| Crystal | Symmetry | measured | Theory | Result |
|---|---|---|---|---|
| ThIr3B2 | P6/mmm | volume 13.84 Å³/atom (diffraction) | r2SCAN meta-GGA | volume per atom 13.9 Å³ per atom |
| cubic ZnY₄S₃ | Pm3̄m | - | r2SCAN meta-GGA | density ρ 4.86 g/cc; formation energy ΔEcp relative to the most competing phases 22 meV per atom; density of states at the Fermi level 0.45 per eV per atom |